Compound, Space group, Case, Functional, Remark, Result, experiment
BeZn2, I4/mmm, -, DFT (PBEsol), -, volume 12.1 Å³/atom, -
Cd5Se3Te2, Imm2, +1.6% biaxial strain in the (010) plane, PET-OMAD-S+D3(BJ) (machine-learned potential), -, volume 29.8 Å³/atom, -
HgMoO4, C2/c, +2.4% uniaxial strain along [100], r2SCAN meta-GGA, -, "energy relative to the unstrained cell 3.657 meV/atom; uniaxial stress, positive in tension 3.663 GPa", -
LiAg3TiS4, P-43m, -, r2SCAN meta-GGA, -, computed band gap 1.71 eV, -
Cd4S2SeTe, Cm, -, MGGAC, -, mean electron effective mass 0.18 m_e, -
Hf3GeSn2, P3m1, -, HSE06 hybrid DFT, -, density of states within about 0.2 eV of the Fermi level 0.488 states/eV per atom, -
SrNb2S6, C2/m, -, r2SCAN meta-GGA, -, lowest optical phonon at the zone centre (negative if imaginary) 59.66 cm⁻¹; mean electronic relative permittivity 7.900; long-wavelength refractive index (mean over directions) 2.811, -
Ag2ZnIn, R3m, -, HSE06 hybrid DFT, -, computed band gap 0.00 eV, -
PbSnS3, C2/m, -, AM05, -, formation energy -0.30 eV/atom, -
Zr2Bi, I4/mmm, on the lattice of Ti2Bi, HSE06 hybrid DFT, without LO-TO splitting, highest zone-center phonon frequency 270 cm-1, -
Zn4STe3, R3m, -, DFT-LDA, doubtful: it includes the strain energy of another functional's geometry, formation energy -0.45 eV/atom, -
ScKTe2, P-3m1, on the lattice of ScAgTe2, GW (G0W0@r2SCAN), -, computed smallest direct gap 2.235 eV, -
α-Ti3C2Si, -, -, r2SCAN meta-GGA, -, volume 12.0 Å³/atom, volume = 12.06 Å³/atom (diffraction)
Sr4BaTe5, I4/mmm, -, MACE-MPA-0 (machine-learned potential), without LO-TO splitting, highest zone-center phonon frequency 134 cm-1, -
CoRh2Pt, I-4m2, -, DFT (PBEsol), -, net magnetic moment 0.56 μB/atom, -
orthorhombic lanthanum indium oxide, -, -, HSE06 hybrid DFT, -, volume 14.0 Å³/atom, "volume = 13.97 Å³/atom (295 K, diffraction)"